Calculated properties

vdW-DF3-opt1 run on MoAu [Cmme] finished: volume = 16 Å³/atom
SCAN+rVV10 run on SiSe₂ [C222] finished: volume = 25 Å³/atom [experimental value: SiSe2 (Ibam): volume = 28.28 Å³/atom (diffraction)]
PET-OMAD-S+D3(BJ) (machine-learned potential) run on XeF₂ [I4/mmm], pressure: 2 GPa finished: volume = 18 Å³/atom
DFT (PBEsol) run on AuCrS2 [R-3m], -1% biaxial strain in the (10-10) plane finished: volume = 18 Å³/atom [experimental value: unstrained AuCrS2 (R3m): volume = 18.78 Å³/atom (diffraction)]